First-principles data

InGaSb2 (F-43m) was studied in PET-MAD-S 1.6 (machine-learned potential), where its shear modulus (Hill average) equals 23.66 GPa, its Young's modulus (Hill average) equals 60.19 GPa, its highest zone-centre vibration of the computed cell equals 199.8 cm⁻¹, its energy relative to the R3m order equals -0.055 meV/atom, its Poisson's ratio (Hill average) equals 0.272 and its Vickers hardness (empirical estimate) equals 3.573 GPa.
Within PBEsol, w-BN (P6_3mc, hexagonal) (under uniaxial strain of -3% in the [11-20] direction) (remark: without LO-TO splitting) is found to have a highest zone-center phonon frequency of 1136 cm-1. Measurements on unstrained BN (hexagonal, P63/mmc) find a highest zone-centre phonon of 1370 cm⁻¹ (Lorentz oscillator parameters from literature infrared data).
Within LDA, V3PtZn8 (P4/mmm, tetragonal) (remark: not the ground state) is found to have a net magnetic moment of 0.00 μB/atom.
Within MACE-MPA-0 (machine-learned potential), FeNiB2 (Cm, monoclinic) is found to have a formation energy of -0.29 eV/atom.
Within r²SCAN, InCr3Ga2O9 (Cmcm, orthorhombic) is found to have a largest spin moment on one atom of 2.890 μB.
Within PBE+U, Cs6Ni2O5 (C2/m, monoclinic) is found to have a lattice constant a of 7.485 Å, a lattice constant b of 12.41 Å, a lattice constant c of 7.355 Å and a β of the conventional cell of 96.20 °.
BaAuInAs2 (P3m1) was studied in PBEsol, where its bulk modulus equals 53 GPa.
rock-salt ScN (Fm-3m, cubic) (same cell size and shape as HfN) was studied in PBEsol, where its mean distance to the nearest neighbour equals 2.245 Å and its mean distance from the Sc site to its 6 nearest neighbours equals 2.245 Å.
LiBSiSe4 (I-4) was studied in LDA, where its hole mass (harmonic mean over directions) equals 0.539 m_e.
4H-SnS2 was studied in PBE+D3(BJ), where its volume equals 22.6 Å³/atom.
Within r²SCAN, C54 TiGe2 (Fddd) (-0.75% biaxial strain in the (001) plane) is found to have a lattice constant a of 5.006 Å, a lattice constant b of 8.558 Å, a lattice constant c of 8.767 Å, a density of 6.830 g/cm³, a mean distance to the nearest neighbour of 2.620 Å and a shortest distance from Ge to its first shell of neighbours of 2.620 Å. Experimentally, TiGe2 (Fddd) has a = 8.611, b = 5.031, c = 8.789 Å (powder XRD, on the paper's own axes). Experimentally, unstrained TiGe2 (TiSi2 type, Fddd) has a density of 6.69 g/cm³ (X-ray).
SrTaSbO6 (F-43m, cubic) (same cell size and shape as CaTaSbO6) was studied in HSE03, where its calculated smallest direct gap equals 4.638 eV.
Na2H2OS (Pm) (+0.8% uniaxial strain along [001]) was studied in LDA, where its lattice constant a equals 3.465 Å, its lattice constant b equals 3.777 Å, its lattice constant c equals 6.023 Å, its density equals 2.050 g/cm³, its mean distance to the nearest neighbour equals 1.545 Å and its shortest distance from O to its first shell of neighbours equals 0.979 Å.
FePt2Ni9 (P4/mmm, tetragonal) (ε_biax = +3% in the (110) plane, all other strains zero) was studied in LDA (VWN), where its density of states within about 0.4 eV of the Fermi level equals 1.369 states/eV per atom, its spin polarisation near the Fermi level equals -50.91 % and its largest spin moment on one atom equals 2.853 μB.
Within r²SCAN, MgGe3O7 (C2, monoclinic) is found to have a calculated smallest direct gap of 3.745 eV.
Within GW (G₀W₀@LDA), LiBaF3 (Pm-3m, cubic) is found to have a calculated smallest direct gap of 10.16 eV. When LiBaF3 (Pm-3m) is measured, the band gap is 9.8 eV.
Zn2InAlO5 (P6_3/mmc, hexagonal) was studied in MACE-MPA-0 (machine-learned potential), where its shear modulus (Hill average) equals 51.09 GPa, its Young's modulus (Hill average) equals 138.0 GPa, its elastic constant C11 equals 219.3 GPa, its elastic constant C12 equals 116.0 GPa, its elastic constant C13 equals 111.7 GPa and its elastic constant C33 equals 269.4 GPa.
SnGeS2 (Pmn2_1, orthorhombic) (same cell size and shape as SnGeSe2) was studied in rev-vdW-DF2, where its calculated smallest direct gap equals 1.215 eV.
Within PBE, Ta5Ni4P4 (I4/m, tetragonal) is found to have a largest spin moment on one atom of 0.000 μB.
Within LDA, a freestanding sheet of ZnGeSe2 (same cell size and shape as CdGeSe2) (remark: doubtful) is found to have an ionization energy of 6.30 eV.
Within SevenNet-0 (machine-learned potential), LiHTe (Pmc2_1, orthorhombic) is found to have a bulk modulus of 19 GPa.
Within PBE+D3, 6H-SiC (relaxed from P63mc) is found to have a calculated smallest direct gap of 3.183 eV. In the lab, SiC (3C, F-43m) shows a smallest direct gap of 6.0 eV (298 K).
Co (Fm-3m, cubic) was studied in optB86b-vdW, where its density of states within about 0.2 eV of the Fermi level equals 1.170 states/eV per atom, its mean Fermi velocity equals 3.680 10⁵ m/s, its spin polarisation near the Fermi level equals -74.80 %, its shear modulus (Hill average) equals 107.8 GPa, its Young's modulus (Hill average) equals 279.4 GPa and its elastic constant C11 equals 312.1 GPa. Measurements on Co (Fm-3m) find a Young's modulus of 199.7 GPa (β (fcc), 298 K) and a C11 of 225 GPa (298 K). Measurements on Co (P63/mmc) find a shear modulus of 76.8 GPa (single crystal, Voigt-Reuss average of measured single-crystal constants).
Mg3ZnO4 (C2/m, monoclinic) was studied in rigid-ion Morse (force field) (remark: without LO-TO splitting), where its highest zone-center phonon frequency equals 698 cm-1.
Within PBE, AuCuSn2 (P-6m2, hexagonal) (under uniaxial strain of -2% in the [1-100] direction) is found to have a density of states within about 0.2 eV of the Fermi level of 0.344 states/eV per atom.
Within PBE, HfWN2 (P-6m2, hexagonal) (ε_biax = +4.5% in the (0001) plane, all other strains zero) is found to have a calculated band gap of 0.00 eV.
Within r²SCAN+rVV10, Ge2BiAsTe5 (P3m1, trigonal) (remark: doubtful: the gap is so narrow that the bands may be inverted) is found to have a mean electron effective mass of 0.09 m_e.
MoCrSb4 (P2/m, monoclinic) (-1.5% biaxial strain parallel to (001)) was studied in PET-OMat-S (machine-learned potential), where its volume equals 22.9 Å³/atom.
TiHf2NbSi8 (Pmm2, orthorhombic) (same cell size and shape as TiTa2NbSi8) was studied in r²SCAN, where its mean distance to the nearest neighbour equals 2.497 Å and its mean distance from the Hf site to its 10 nearest neighbours equals 2.729 Å.
Within AM05, Cu2CdZnO4 (Pm, monoclinic) is found to have a calculated band gap of 0.00 eV.
Within PBE, MnFePtNi9 (P4mm, tetragonal) (-2% biaxial strain parallel to (110)) is found to have a density of states within about 0.4 eV of the Fermi level of 1.123 states/eV per atom, a spin polarisation near the Fermi level of -38.66 %, a largest spin moment on one atom of 3.308 μB, an energy relative to the unstrained cell of 11.43 meV/atom and a mean in-plane stress, positive in tension of -7.924 GPa.
Within PBEsol, KCoF3 (P4/mmm, tetragonal) (-3% [100] uniaxial strain, lateral dimensions fixed) is found to have a net magnetic moment of 0.00 μB/atom.